Computed values

| compound | space group | system | theory | remark | result | observed |
|---|---|---|---|---|---|---|
| rock-salt yttrium(III) nitride | Fm-3m, No. 225 | uniaxial strain ∥ [001]: +2% | LDA | doubtful: the gap is so narrow that the bands may be crossed or inverted | theoretical direct gap Eg,dir 0.452 eV | unstrained YN (Fm-3m): smallest direct gap = 1.45 eV (powder, optical absorption edge) |
| Ga3Al2N4Sb | Cm, No. 8 | (001) biaxial strain, ε∥ = +3%, ε⊥ = 0 | PBEsol | - | mean density of states in a window of roughly ±0.2 eV centred on EF 0.198 states/eV per atom; mean in-plane stress (negative in compression) 7.822 GPa | - |
| Al3As2Sb | Immm, No. 71 | - | LDA | - | formation energy from the elements -0.17 eV atom⁻¹ | - |
| MnB4 (manganese tetraboride) | Immm, No. 71 | - | RPA@PBEsol | doubtful: it includes the strain energy of another functional's geometry | formation energy from the elements -0.22 eV atom⁻¹ | - |
| Al4CO4 (aluminium tetraoxycarbide) | Cmc21, No. 36 | - | LDA | - | conduction-band effective mass 0.40 mₑ | - |
| MnFePtNi | Pmmm, No. 47 | at 3 GPa | PBEsol | - | mean density of states in a window of roughly ±0.4 eV centred on EF 0.906 states/eV per atom; highest spin magnetic moment among all atomic sites 2.966 μ_B | - |
| BaCaCu8P4 | C2/m, No. 12 | - | PBEsol | - | atomic volume 15.8 A^3/atom | - |
| GaCl3 (gallium chloride) | P-1, No. 2 | at 2 GPa | DSH | - | theoretical direct gap Eg,dir 6.755 eV; median energy of optical transitions 12.53 eV | - |
| Ag3Cu7 | C2/m | - | EAM (force field) | - | atomic volume 13.8 A^3/atom | - |
| Ti2PBi | P63/mmc, No. 194 | - | LDA | - | atomic volume 17.8 A^3/atom | - |
| RhNiCu2Al4 | Amm2, No. 38 | - | LDA (VWN) | - | mean density of states in a window of roughly ±0.4 eV centred on EF 0.301 states/eV per atom | - |
| SnPb4SeTe4 | I4/mmm, No. 139 | - | PBEsol | - | formation energy from the elements -0.36 eV atom⁻¹ | - |